DFT results

Calculations on Hf7Rh6 [R-3m] (on the lattice of Ta7Rh6) with DFT-PBEsol yield an average DOS within approximately ±0.4 eV of the Fermi level of 0.719 states/eV per atom.

Calculations on Ta$_{6}$S [P$\bar{1}$] with DFT (LDA) yield an average DOS within approximately ±0.4 eV of the Fermi level of 0.666 states/eV per atom.

With DFT-r2SCAN, we obtain for Fe$_{2}$Pt$_{2}$Pd$_{5}$ [C2/m] (magnetic moments reversed on every other (110) plane) an average DOS within approximately ±0.4 eV of the Fermi level of 0.898 states/eV per atom and a largest single-site spin moment (m$_{max}$) of 3.421 μB.

With DFT (LDA), we obtain for VNbO$_{4}$ [Cmm2] (UUD spin structure) an average DOS within approximately ±0.4 eV of the Fermi level of 0.650 states/eV per atom, a spin polarization P close to the Fermi level of 17.18 %, a largest single-site spin moment (m$_{max}$) of 1.125 μB and a ΔE vs. the state converged from a ferromagnetic initial guess of 39.24 meV per V atom.

With DFT-PBEsol, we obtain for In4Al3N6Sb [R3m] (remark: doubtful) an average DOS within approximately ±0.4 eV of the Fermi level of 0.107 states/eV per atom.

In the lab, UPb3 (Pm-3m) shows an ordered moment of 1.7 μB (for U, roughly). With PBEsol+SOC, we obtain for AuCu3-type UPb$_{3}$ an average DOS within approximately ±0.4 eV of the Fermi level of 1.584 states/eV per atom, a largest single-site spin moment (m$_{max}$) of 1.819 μB and a largest magnitude of the atomic orbital moment μ$_{L}$ of 2.857 μB.

Calculations on Ca$_{2}$LaAg$_{2}$Ga$_{7}$ [R$\bar{3}$m] (fixed Ca$_{2}$LaAg$_{2}$Al$_{7}$ cell) with DFT-PBEsol yield an average DOS within approximately ±0.4 eV of the Fermi level of 0.383 states/eV per atom.

With DFT-PBEsol, we obtain for ZrMn$_{2}$Cu$_{3}$ [P4/mmm] an average DOS within approximately ±0.4 eV of the Fermi level of 0.952 states/eV per atom and a largest single-site spin moment (m$_{max}$) of 3.334 μB.

Calculations on Hf$_{8}$Ru$_{3}$Ni [P4/mmm] with DFT (LDA) yield an average DOS within approximately ±0.4 eV of the Fermi level of 0.995 states/eV per atom.

Calculations on La$_{3}$Rh$_{4}$Si$_{4}$ [Immm] with BEEF-vdW yield an average DOS within approximately ±0.4 eV of the Fermi level of 0.594 states/eV per atom.

Calculations on Zr$_{2}$VCo$_{2}$Cu [P2$_{1}$/m] with DFT-HSE06 yield an average DOS within approximately ±0.4 eV of the Fermi level of 0.659 states/eV per atom.

Calculations on Cu$_{9}$NTe$_{3}$ [Pm$\bar{3}$m] with DFT-PBEsol yield an average DOS within approximately ±0.4 eV of the Fermi level of 0.269 states/eV per atom, a VRH shear modulus G of 13.78 GPa, a VRH-averaged elastic modulus E of 39.56 GPa, a C$_{11}$ of 110.5 GPa, a C$_{12}$ of 96.99 GPa and a C$_{44}$ of 22.10 GPa.

With DFT-PBEsol, we obtain for Rh$_{2}$AgGe [P4/mmm] (P4/mmm ordering, 67% unlike pairs) an average DOS within approximately ±0.4 eV of the Fermi level of 0.702 states/eV per atom and an E − E(Fm$\bar{3}$m ordering) of 66.56 meV/atom.

Calculations on Ta7Pt6 [R-3m] (-1% uniaxial strain along [11-20]) with DFT-HSE06 yield an average DOS within approximately ±0.4 eV of the Fermi level of 0.497 states/eV per atom.

With DFT (LDA), we obtain for Ni$_{8}$AuPdSn$_{2}$ [P3m1] an average DOS within approximately ±0.4 eV of the Fermi level of 1.158 states/eV per atom.

Calculations on Ba$_{2}$MnSe$_{4}$ [Fmmm] with DFT-r2SCAN (remark: not the ground state) yield an average DOS within approximately ±0.4 eV of the Fermi level of 0.686 states/eV per atom and a largest single-site spin moment (m$_{max}$) of 3.471 μB.

Calculations on TiRh$_{4}$Zn$_{2}$Ge [P4/mmm] (P4/mmm ordering, 33% unlike pairs) with HISS yield an average DOS within approximately ±0.4 eV of the Fermi level of 0.192 states/eV per atom.

Calculations on CoNi$_{4}$Ru$_{2}$Si$_{4}$ [P3m1] with AM05 yield an average DOS within approximately ±0.4 eV of the Fermi level of 0.747 states/eV per atom.

Calculations on ZrNb2ReS8 [P3m1, No. 156] (+4.5% shear, axes [1-100] and [11-20]) with r2SCAN+D3(BJ) yield an average DOS within approximately ±0.4 eV of the Fermi level of 0.535 states/eV per atom, a strain energy of 4.335 meV/atom and a shear stress σ$_{s}$ of 1.824 GPa.

Calculations on Ti$_{5}$Pt$_{11}$ [P4mm] (fixed Ti$_{5}$Al$_{11}$ cell) with OFR2 yield an average DOS within approximately ±0.4 eV of the Fermi level of 0.646 states/eV per atom.

With rVV10, we obtain for WSn$_{2}$S$_{4}$Se$_{2}$ [P1] (P1-ordered) an average DOS within approximately ±0.4 eV of the Fermi level of 0.250 states/eV per atom and an E − E(C2/m ordering) of -61.08 meV/atom.

With TM, we obtain for Mn2CoNi9 [P4/mmm] an average DOS within approximately ±0.4 eV of the Fermi level of 0.887 states/eV per atom, a spin polarization P close to the Fermi level of -38.15 % and a largest single-site spin moment (m$_{max}$) of 3.399 μB.

With DFT-r2SCAN, we obtain for Cr2PdCu [P4/mmm] an average DOS within approximately ±0.4 eV of the Fermi level of 0.850 states/eV per atom and a largest single-site spin moment (m$_{max}$) of 3.426 μB.

With DFT-r2SCAN, we obtain for ZrTaGaC [P$\bar{3}$m1] (P$\bar{3}$m1 ordering, 17% unlike pairs) an average DOS within approximately ±0.4 eV of the Fermi level of 0.326 states/eV per atom.